First-principles data

## zinc molybdenum oxide (Zn2Mo3O8) (P63mc), structure optimized with r2SCAN+U
G0W0 from PBE results
calculated bandgap energy: 2.73 eV
expt.: band gap 1.75 eV (polar hexagonal A2Mo3O8 (kamiokite type), single crystal, optical transmittance)